NiAs-type BaO in P63/mmc, no. 194; GGA-PBEsol; mean atomic volume 19.9 Å3/atom
CeCoGeH in P4/nmm; MACE-MPA-0 (machine-learned potential); mean atomic volume 14.7 Å3/atom; vs measured: volume = 15.78 Å³/atom (diffraction)